## C2H8N4O3 in P21/c, at 1.5 GPa
DSH results
theoretical smallest valence-to-conduction band gap at the same k-point: 9.384 eV

## ilmenite-type MgGeO3 in R-3, -1.5% uniaxial strain along [1-100], other dimensions held
PBEsol results
theoretical smallest valence-to-conduction band gap at the same k-point: 4.204 eV
lab value: unstrained MgGeO3 (Pbca): optical gap 5.68 eV (polycrystal, 295 K, diffuse reflectance)

## C3H20Cl2N2O5Pt in P-1, at 2 GPa
GW (G0W0 from r2SCAN) results
theoretical smallest valence-to-conduction band gap at the same k-point: 4.688 eV

## La2Cs2TeSe3 in P3m1
B3LYP results
theoretical smallest valence-to-conduction band gap at the same k-point: 3.354 eV